Q: What does DFT-PBEsol give for SrSc2O4 (strontium scandate) [No. 227]?
A: The mass per unit volume is 4.11 g cm⁻³ and the energy relative to competing phases is 54 meV atom⁻¹.
Experimentally, SrSc2O4 (Pnma) has a density of 4.59 g/cm³.

Task: estimate the DFT (r2SCAN) result for B2 MgAu [Pm-3m].
Answer: modulus of elasticity in shear 33 GPa and Young's modulus 90 GPa

Q: What does r2SCAN+D4 give for Sb2TeSe2 [No. 62]?
A: The V/N is 30.0 Å3/atom.
As measured, Sb2TeSe2 (R3m) has a volume of 28.79 Å³/atom (diffraction).

Q: What does DFT (r2SCAN) give for Ti3Re23Si3 [R3m]?
A: The modulus of elasticity in shear is 111 GPa and the Young's modulus is 298 GPa.

Q: What does r2SCANh give for Al2BaC2 [No. 164]?
A: The V/N is 15.2 Å3/atom.

Task: estimate the DFT (r2SCAN) result for CaO (calcia) [No. 194].
Answer: V/N 13.9 Å3/atom
Experimentally, CaO (Fm-3m) has a volume of 13.94 Å³/atom (298 K, diffraction).

Q: What does r2SCAN+rVV10, against HSE06's band edges give for a substitutional P impurity at the S site (PS) in GaSI [No. 29]?
A: The donor transition level below the conduction band minimum is 2.75 eV, the dopant acceptor ionisation energy from the valence-band edge is 0.86 eV and the depth of the deepest CTL from the closest band edge is 0.86 eV.

Q: What does DFT (r2SCAN) give for YSc8GaS10 [P-1]?
A: The modulus of elasticity in shear is 53 GPa and the Young's modulus is 128 GPa.

Q: What does r2SCAN+rVV10 give for Bi4PtRh3BaK [No. 1]?
A: The net magnetization is 0.00 Bohr magnetons per atom.

Task: estimate the hybrid DFT (HSE06) result for Tm2Pt2O7 [Fd-3m] (remark: 4f levels left out).
Answer: calculated E_g 3.33 eV

Q: What does DFT (r2SCAN) give for SnTi3O8 [No. 115]?
A: The mass per unit volume is 4.50 g cm⁻³, the energy relative to competing phases is 42 meV atom⁻¹ and the cohesive energy is 6.26 eV per atom.

Q: What does hybrid DFT (HSE06) give for Mg2GeTe2Se2 [No. 5]?
A: The calculated direct band gap is 1.52 eV and the calculated fundamental gap including spin–orbit effects is 1.44 eV.

Task: estimate the r2SCAN+U result for Ni4CdO5 [No. 129].
Answer: degree of elongation of the equilibrium particle shape 1

Q: What does DFT (r2SCAN) give for NaLaTi2O6 [C2/m]?
A: The V/N is 11.6 Å3/atom.

Q: What does r2SCAN+rVV10 give for Ba7KSb3Te3(10-10) surface [No. 146] (remark: may be polar)?
A: The γ_surf is 0.62 J/m^2.

Task: estimate the r2SCAN+rVV10 result for Ag2Rb4H3I4F5 [No. 1].
Answer: mass per unit volume 4.26 g cm⁻³, energy relative to competing phases 22 meV atom⁻¹ and cohesive energy 3.21 eV per atom

Task: estimate the r2SCAN+rVV10 result for ScTlO2(0001) surface [No. 166].
Answer: γ_surf 0.15 J/m^2

Q: What does r2SCAN+rVV10 give for Nb2MoO14S2 [No. 148]?
A: The bulk modulus B_0 is 45 GPa.

Q: What does DFT (r2SCAN) give for Pd3Bi3O11 [No. 201]?
A: The mass per unit volume is 9.16 g cm⁻³, the energy relative to competing phases is -38 meV atom⁻¹, the cohesive energy is 3.85 eV per atom and the electronic DOS g(E_F) is 0.16 per eV per atom.

Task: estimate the DFT (r2SCAN) result for NiV3O [No. 63].
Answer: mass per unit volume 6.68 g cm⁻³, energy relative to competing phases 135 meV atom⁻¹, cohesive energy 5.18 eV per atom and electronic DOS g(E_F) 0.64 per eV per atom

Q: What does DFT (r2SCAN) give for PtIr [No. 129]?
A: The net magnetization is 0.00 Bohr magnetons per atom.

Task: estimate the r2SCAN+rVV10 result for NaHf4Cu2Si4As2Te2Cl [I4/mmm].
Answer: mean specific surface energy of the Wulff polyhedron 0.42 J/m^2, area fraction of the dominant facet family in the Wulff shape 79 %, degree of flatness of the equilibrium particle shape 7.46, degree of elongation of the equilibrium particle shape 1, Wulff shape sphericity Ψ 0.52 and formation energy at a particle size of 5 nm -0.735 eV per atom

Task: estimate the hybrid DFT (HSE06) result for CaSr2Li2Na2Si2N6 [No. 1].
Answer: calculated E_g 3.02 eV

Q: What does r2SCAN+rVV10 give for CsTaO3 (caesium tantalate) [No. 14]?
A: The modulus of elasticity in shear is 19 GPa and the Young's modulus is 50 GPa.

Task: estimate the r2SCAN+rVV10 result for CsNa3In4Te8 [P4/mcc].
Answer: bulk modulus B_0 22 GPa

Q: What does DFT (r2SCAN) give for Ti2Nb3O7(PO4)3 [P2/c]?
A: The formation energy per atom is -2.80 eV per atom.

Task: estimate the DFT (r2SCAN) result for Ta6S(10-1) surface [No. 15].
Answer: work function Φ 3.82 eV

Task: estimate the r2SCAN+rVV10 result for CuBa2 [No. 164].
Answer: net magnetization 0.05 Bohr magnetons per atom

Task: estimate the DFT (r2SCAN) result for Mo3OS3(10-11) surface [No. 148] (remark: on (10−11), nearest to Mo and O).
Answer: kinetic barrier to dissociation of surface-bound H2O with the r2SCAN meta-GGA 0.81 eV, H2O dissociation TS energy (r2SCAN) -0.2 eV and dissociative chemisorption energy of H2O with fragments on neighbouring sites at the r²SCAN level -0.61 eV

Task: estimate the DFT (r2SCAN) result for a neutral Se vacancy (VSe) in 2H-molybdenum(IV) selenide.
Answer: vacancy-induced change in total magnetic moment 0.00 μB

Task: estimate the DFT (r2SCAN) result for Ni9Y2B [No. 191].
Answer: modulus of elasticity in shear 78 GPa and Young's modulus 204 GPa

Task: estimate the DFT (r2SCAN) result for Ca3AsTe [I4/mmm].
Answer: bulk modulus B_0 40 GPa